DFT results

Compound & Space group & System & Theory & Remark & Result & observed \\
\hline
VMoO5 (vanadyl molybdate) & P4/n, No. 85 & - & DFT-PBE & - & volume per atom 15.2 Å³/atom & volume 13.30 Å³/atom (diffraction) \\
γ-cuprous iodide & - & - & r2SCAN0 & without LO-TO splitting & highest-frequency Γ mode without LO–TO splitting 126 cm⁻¹ & highest zone-centre phonon 133.3 cm⁻¹ (zinc blende (gamma), single crystal, 10 K, first-order Raman scattering) \\
In4Te3 (tetraindium tritelluride) & Pnnm, No. 58 & on the r2SCAN+rVV10 structure & G0W0@HSE06 & - & calculated lowest direct bandgap 0.66 eV & band gap 0.48 eV (In4Se3 type, orthorhombic, direct) \\
BaMn2P2 & I4/mmm, No. 139 & - & B3LYP & - & θD 281 K & Debye temperature 348 K (ThCr2Si2-type tetragonal, single crystal, calorimetric, low-temperature heat capacity) \\
rocksalt sodium bromide & - & - & rev-vdW-DF2 & - & C33 47.1 GPa; C44 10.1 GPa; C66 10.1 GPa & C44 9.7 GPa (rock-salt, single crystal, 293 K) \\
IrS2 & Pnma & - & vdW-DF-cx & - & calculated lowest direct bandgap 0.63 eV & optical gap 0.9 eV (298 K) \\
CsCl-type cesium iodide & - & on the r2SCAN+rVV10 structure & B3LYP & - & calculated lowest direct bandgap 5.45 eV & band gap 6.4 eV (B2 (CsCl type), at zero pressure) \\
WB4 (tungsten tetraboride) & P6_3/mmc, No. 194 & - & r2SCAN+D3 & - & lattice parameter a 2.938 Å; c-axis lattice parameter 10.929 Å & - \\
spinel zinc thiochromite & - & - & rev-vdW-DF2 & - & isotropic shear modulus 39.5 GPa; Young's modulus (isotropic average) 103 GPa; isotropic transverse contraction ratio 0.310; C11 134 GPa; C12 69.4 GPa; C13 69.4 GPa & - \\
Zr2Ga & I4/mcm, No. 140 & - & r2SCAN0 & - & E_form -0.56 eV atom⁻¹ & formation enthalpy -160 kJ/mol, or -0.553 eV per atom (give or take 0.022, by direct synthesis calorimetry) \\
LaB6 (lanthanum hexaboride) & Pm-3m, No. 221 & - & DFT-PBE & - & volume per atom 10.2 Å³/atom & volume 10.26 Å³/atom (diffraction) \\
EuGa2Se4 & Fddd & - & RPBE & - & E_form -0.99 eV atom⁻¹ & - \\
B2 thallous chloride & - & - & DFT-PBE & - & volume per atom 29.7 Å³/atom & volume 29.68 Å³/atom (diffraction) \\
PtAs2 (platinum diarsenide) & Pa-3, No. 205 & - & optB88-vdW & - & lattice parameter a 6.071 Å & a = 5.967 Å (pyrite type, X-ray diffraction) \\
C15 ZrFe2 & Fd-3m, No. 227 & - & RPBE & - & spin moment per Zr atom 0.49 μ_B; spin moment per Fe atom 2.05 μ_B & ordered moment -0.32 μB (single crystal, for Zr, 4.2 K, polarized and unpolarized neutron diffraction), ordered moment 1.56 μB (MgCu2 type, for Fe) \\
CsCu2I3 & Cmcm, No. 63 & - & r2SCAN+rVV10 & - & cohesion energy 2.96 eV atom⁻¹ & - \\